Simulation summary

Task: estimate the r2SCAN, from the Fermi surface result for orthorhombic CaRhIn [Pnma].
Answer: average plasma frequency 4.25 eV

Task: estimate the r2SCAN+rVV10 result for MgTeSe [P213].
Answer: atomic volume 26 A^3/atom

Task: estimate the r2SCAN, from the Fermi surface result for ScNb2C2 [R-3m].
Answer: average plasma frequency 3.73 eV

Task: estimate the BEEF-vdW result for LaAgH3 [Pm-3m].
Answer: formation energy -0.1 eV atom⁻¹

Q: What does DFT-PBEsol give for tetragonal Li2CaSiO4 (lithium calcium silicate) [I-42m]?
A: The crystallographic density Dx is 2.98 g/cm³.

Q: What does r2SCAN+rVV10 give for orthorhombic Tl2BiBr5 [Pnma]?
A: The crystallographic density Dx is 6.72 g/cm³, the energy relative to competing phases is -19 meV/atom and the cohesion energy is 2.76 eV atom⁻¹.

Task: estimate the DFT-r2SCAN result for trigonal Lu2CdO2Br4 [P-3m1].
Answer: formation energy -2.4 eV atom⁻¹

Task: estimate the HSE06+D3 result for orthorhombic HgICl [I2_12_12_1].
Answer: magnetic moment 0.0 μ_B/atom

Task: estimate the DFT-r2SCAN result for orthorhombic SiOS [Cmc2_1].
Answer: atomic volume 19 A^3/atom

Q: What does DFT-r2SCAN give for tetragonal ScRu2Si2 [I4/mmm]?
A: The crystallographic density Dx is 6.43 g/cm³, the energy relative to competing phases is 26 meV/atom, the cohesion energy is 6.04 eV atom⁻¹ and the total DOS at the Fermi energy is 0.48 per eV per atom.

Q: What does DFT-r2SCAN give for rhombohedral CdZr(BO3)2 [R-3c]?
A: The calculated band-gap energy is 4.5 eV.

Task: estimate the DFT-r2SCAN result for Cd4B6O13 [I-43m].
Answer: crystallographic density Dx 5.04 g/cm³, energy relative to competing phases 24 meV/atom and cohesion energy 5.56 eV atom⁻¹

Q: What does r2SCAN, of the electrons alone, at long wavelengths give for TlInS2-III [P63/mmc]?
A: The n_max − n_min is 0.366 and the refractive index (RI) is 2.987.
As measured, TlInS2 (C2/c) has a refractive index of 2.7 (at 700 nm, in the basal plane, 300 K, reflection and transmission).

Q: What does r2SCAN+rVV10 give for hexagonal Lu8Te [P-62m]?
A: The crystallographic density Dx is 10.09 g/cm³, the energy relative to competing phases is -7 meV/atom, the cohesion energy is 4.67 eV atom⁻¹ and the total DOS at the Fermi energy is 0.83 per eV per atom.

Task: estimate the DFT-HSE06 result for triclinic SnICl2 [P-1].
Answer: calculated band-gap energy 2.6 eV

Task: estimate the DFT-r2SCAN result for ZrZnGaAl [Pmmm].
Answer: crystallographic density Dx 6.35 g/cm³, energy relative to competing phases -1 meV/atom, cohesion energy 3.92 eV atom⁻¹ and total DOS at the Fermi energy 0.22 per eV per atom

Task: estimate the DFT-PBEsol result for tetragonal SrMg2Pd2 [I4/mmm].
Answer: room-temperature resistivity 6 uOhm cm

Q: What does r2SCAN+rVV10 give for orthorhombic IrAsSe [Pmn2_1]?
A: The crystallographic density Dx is 10.51 g/cm³, the energy relative to competing phases is 41 meV/atom and the cohesion energy is 5.04 eV atom⁻¹.
Experiment gives IrAsSe (pyrite type, Pa-3) a density of 10.97 g/cm³ (298 K, X-ray density).

Q: What does DFT-HSE06 give for orthorhombic Sr2CdSb2 [Cmc2_1]?
A: The calculated minimum direct energy gap is 1.27 eV and the crystallographic density Dx is 5.17 g/cm³.

Q: What does DFT-r2SCAN give for tetragonal UCo2B2 [I4/mmm]?
A: The formation energy is -0.4 eV atom⁻¹.

Task: estimate the r2SCAN+rVV10 result for cubic SbSeI (antimony selenoiodide) [F-43m].
Answer: conduction-band density of states effective mass 1.585 m0, minimum directional electron effective mass 0.40 m0, effective electron mass mn* in the direction of largest mass 0.399 m0, energy separation to the next conduction band at the CBM 0.81 eV, hole density-of-states effective mass 12.841 m0 and effective hole mass mh* along the direction of smallest mass 3.687 m0

Task: estimate the DFT-r2SCAN result for monoclinic Ca7Mg5Te4O24 [P2].
Answer: atomic volume 12 A^3/atom

Task: estimate the DFT-r2SCAN result for trigonal Ba3CdNb2O9 (barium cadmium niobate) [P-3m1] (remark: without LO-TO splitting).
Answer: highest-frequency Γ mode without LO–TO splitting 817 cm-1

Q: What does DFT-r2SCAN give for orthorhombic V2O5 (vanadium(V) oxide) [Cmcm]?
A: The atomic volume is 15 A^3/atom.
As measured, V2O5 (Pmmn) has a volume of 12.65 Å³/atom (diffraction).